ZnCr2Se4 (Fd-3m): theory against experiment

Band gap: calculated: PBE 0.10 eV; r2SCANh, on the r2SCAN structure 1.28 eV; revTPSS 0.22 eV; AM05 0.00 eV; optB86b-vdW 0.00 eV; PBEsol 0.00 eV; LDA 0.00 eV; PBE0 1.81 eV; revPBE 0.26 eV; r2SCAN 0.68 eV; HSE06, on the r2SCAN structure 1.17 eV; r2SCAN0 2.18 eV; HSE06 1.17 eV; PBEsol+DMFT at 600 K, paramagnetic, on the r2SCAN structure 1.00 eV | expt.: 1.28 eV (optical gap, spinel, absorption edge)
Electronic dielectric constant: calculated: PBE+U 11.73; HSE06 8.84; r2SCAN and HSE06 8.84; r2SCAN shifted to the HSE06 gap 9 | expt.: 8 (cubic normal spinel, single crystal, 295 K, Lorentz fit of infrared reflectivity up to 5000 cm-1); 7.8 (antiferromagnetic distorted spinel, single crystal, Lorentz fit of infrared reflectivity up to 5000 cm-1)
Density: calculated: r2SCAN 5.51 g/cm³; r2SCAN+rVV10 5.58 g/cm³; PBE 5.429 g/cm³; PBEsol 5.7 g/cm³ | expt.: 5.49 g/cm³ (spinel, pycnometric); 5.55 g/cm³ (spinel, X-ray)